DFT results

crystal	symmetry	functional	result	lab value
Heusler Co₂MnGa	Fm3̄m	r2SCAN	μ_0M 1.12 T; spin polarization ratio at the Fermi level 20 %	saturation moment per atom = 0.975 μB (L2_1 full Heusler, single crystal, 50 K, vibrating sample magnetometry)
FeSb₂O₆	P4₂/mnm	r2SCAN	μ_0M 0.47 T; spin polarization ratio at the Fermi level -85 %	-
LuVO₃ perovskite	-	r²SCAN+U	μ_0M 0.43 T	-
La₂Sb	I4/mmm	r²SCAN+rVV10	μ_0M 0.098 T; spin polarization ratio at the Fermi level -12 %	-
ZnNi₂O₄	I4₁/a	r²SCAN+U	μ_0M 0.34 T	-
LiCo₅S₈	F4̄3m	r2SCAN	μ_0M 0.11 T; spin polarization ratio at the Fermi level 85 %	-
calcite-type VBO3	R-3c	r²SCAN+U	μ_0M 0.52 T	net moment = 0.362 μB/atom (from static magnetisation)
ZnMn₃Fe₈O₁₆	R3m	r²SCAN+U	μ_0M 0.94 T	-
CrV₃Se₆	P1̄	r2SCAN	μ_0M 0.51 T; spin polarization ratio at the Fermi level 100 %	-
cubic SrVO3	Pm-3m	r2SCAN	μ_0M 0.21 T; spin polarization ratio at the Fermi level 99 %	-
FeB-type MnB	Pnma	r2SCAN	μ_0M 1.46 T; spin polarization ratio at the Fermi level -28 %	saturation moment per atom = 0.96 μB
MnRh₃Ga₂	P3̄m1	r2SCAN	μ_0M 0.67 T; spin polarization ratio at the Fermi level 1 %	-